Calculated properties

DFT (PBEsol) gives B2 LuZn (Pm-3m) a volume per atom of 20.3 Å3/atom. As measured, it has a volume of 21.27 Å³/atom (diffraction).
r²SCAN+D3(BJ)-ATM predicts that Rb2SiSb2 (Ibam) (+1% biaxial strain in the (010) plane, other dimensions held) has a ΔE vs. the undeformed cell of 1.233 meV per atom and an average in-plane stress (tensile positive) of 0.499 GPa.
PBEsol+DMFT predicts that Al1 Co8 Fe4 Si3 (Pm-3m) has a largest screened d-shell local moment in the paramagnetic phase of 2.541 Bohr magnetons and a maximum short-time (τ = 0) d-shell moment of 2.746 Bohr magnetons.
r2SCAN meta-GGA gives Co5 Ir1 Mo2 (Amm2) a magnetization M of 0.48 Bohr magnetons per atom.